DFT results

Compound	Space group	Functional	Average volume per atom [Å3/atom]	experiment
CHf2N	I41/amd	TM	11.9	-
Ba2O6TaTl	Fm-3m	DFT (PBEsol)	14.8	-
InMgNiRh	Pmmm	r2SCAN meta-GGA	15.0	-
Mo7Nb	Cmmm	r2SCAN+D3(BJ)-ATM	15.8	-
Cu6Zn2N	Fm-3m	PET-OMat-S (machine-learned potential)	12.0	-
Nb4GePN2	P-6m2	r2SCAN-L	13.9	-
Zn4SSeTe2	P-42m	PBEsol+D3	24.1	-
A7 P	R-3m	DFT (PBEsol)	15.1	P (Cmce): volume 19.03 Å³/atom (293 K, diffraction)